tolbachite (copper(II) chloride) [#12]
functional: revTPSS
remark: it relaxed far from the starting structure
μ_spin(Cu): 0.53 μB
experiment: ordered moment 0.5 μB (monoclinic layered, for Cu, 2 K, neutron powder diffraction)

Ba2YCu4O8 [Cmmm]
functional: revTPSS
μ_spin(Cu): 0.00 μB

rubidium tetrachlorocuprate [#64]
functional: BLYP
μ_spin(Cu): 0.51 μB

haydeeite (Cu₃Mg(OH)₆Cl₂)
functional: revPBE
μ_spin(Cu): 0.61 μB

CuB2O4 [I-42d]
functional: r2SCAN0
μ_spin(Cu): 0.80 μB

CuSO4·5H2O [P-1]
functional: r2SCAN0
μ_spin(Cu): 0.84 μB